NaH2AsO4·H2O (space group P212121, No. 19)
functional: HSE06 hybrid DFT
computed band gap: 6.1 eV

Ba4Te3Br2 (space group C2/m, No. 12)
functional: HSE06 hybrid DFT
computed band gap: 2.9 eV

Ba2Zn2As2O (space group C2/m)
functional: HSE06 hybrid DFT
computed band gap: 1.5 eV

TbScO3 (terbium scandate) (space group Pnma, No. 62)
functional: HSE06 hybrid DFT
remark: 4f levels left out
computed band gap: 6.3 eV
experiment: TbScO3 (Pnma): band gap 5.61 eV (film, ellipsometry)

Sr3Cr2O8 (space group P1)
functional: r²SCAN+U
computed band gap: 0.5 eV

2H-chromium disulfide
functional: HSE06 hybrid DFT
computed band gap: 1.0 eV

Cu2MnSiS4 (space group I-42m)
functional: HSE06 hybrid DFT
computed band gap: 2.9 eV

IrAsS (space group Pca21)
functional: HSE06 hybrid DFT
computed band gap: 2.2 eV